Y2ScAlO6 [R-3], -0.8% uniaxial strain along [0001]; SevenNet-l3i5 (machine-learned potential); E_strained − E_unstrained 0.500 meV/atom; uniaxial stress (tension positive) -1.723 GPa
tetragonal Ag₈Tl [I4/mmm]; PET-MAD-S 1.6 (machine-learned potential); V/N 18.3 Å³ per atom
Mo2VSe2Te4 [P3m1], +2% biaxial strain in the (0001) plane; r²SCAN+rVV10; V/N 25.2 Å³ per atom
tetragonal LiCd₂GaS₄ [I4̄]; mBEEF; calculated smallest valence-to-conduction band gap at the same k-point 2.708 eV
hexagonal Ti₃Zr₃VBi₂ [P6̄2m]; r²SCAN+SOC; formation energy per atom -0.26 eV atom⁻¹
Ga5Al3As8 [R3m]; PET-OMAD-S (machine-learned potential); formation energy per atom -0.35 eV atom⁻¹
tetragonal Nb₂Ir₂GaBi [I4̄2d]; HSE06 (remark: doubtful); harmonic average of the effective mass of holes over crystal directions 0.527 m0
TiW2Al2 [P4/mbm]; SevenNet-l3i5 (machine-learned potential) (remark: doubtful: it relaxed to a cell whose proportions differ from the given one's by over 8%); bulk modulus 188 GPa
tetragonal Zn₂InSb₂ [I4/mmm]; HSE06; V/N 25.5 Å³ per atom
TiPdPb [F-43m]; r2SCAN; ρ 9.717 g/cc; ⟨d_NN⟩ 2.717 Å; unit-cell edge length a 6.275 Å; average distance from the Pd site to its 8 nearest neighbors 2.717 Å
monoclinic Zn₂CrO₄ [C2/c]; MACE-MPA-0 (machine-learned potential); V/N 14.9 Å³ per atom
orthorhombic W₄Ta₃ReSn₄ [Amm2]; SG4; calculated energy gap 0.00 eV
TiO2(B) [C2/m], +1% uniaxial strain along [100]; MS0; calculated smallest valence-to-conduction band gap at the same k-point 3.503 eV; vs experiment: unstrained TiO2 (anatase, I41/amd): smallest direct gap 3.98 eV (experiment quoted from earlier work)
monoclinic Y₄SiO₈ [C2/m], P = 6 GPa; PBEsol; V/N 12.9 Å³ per atom
TiMnFeGa [P-43m]; PBEsol; DOS within ~0.4 eV of E_F 0.793 states/eV per atom; spin polarization near E_F -70.24 %; largest on-site spin moment 1.714 μ_B
orthorhombic GaIn₅N₃Sb₃ [Pmm2]; SevenNet-l3i5 (machine-learned potential) (remark: doubtful: it relaxed to a cell whose proportions differ from the given one's by over 8%); lowest zone-center optical phonon frequency (negative if imaginary) 17.50 1/cm
ilmenite NiTiO₃, P = 4 GPa; r²SCANh; calculated energy gap 3.44 eV
rhombohedral Ba₂BiTaO₆ [R3̄], P = 6 GPa; r2SCAN; median optical transition energy 7.420 eV
Y2CoPt [P4/mmm], on the lattice of Y2CoNi; rSCAN; total magnetic moment per atom 0.18 μB per atom
TaW7 [P4/mmm]; LDA; V/N 15.5 Å³ per atom
Nb4ZnC2As [P-6m2], +1.5% biaxial strain in the (0001) plane, other dimensions held; PBEsol; calculated energy gap 0.00 eV
monoclinic RuAg₂O₂F₄ [C2/m], -2% isotropic strain within the (010) plane; PBEsol (remark: doubtful: it relaxed to a cell whose proportions differ from the given one's by over 8%); E_strained − E_unstrained 1.252 meV/atom; mean biaxial stress (tension positive) -0.317 GPa
tetragonal MoRh [P4/mmm], -2.4% isotropic strain within the (001) plane; r2SCAN; strain component in the direction normal to (001) 2.099 %
CH4 [I-43m]; LDA (remark: doubtful: the pseudopotential, basis or grid may have caused an error); V/N 7.5 Å³ per atom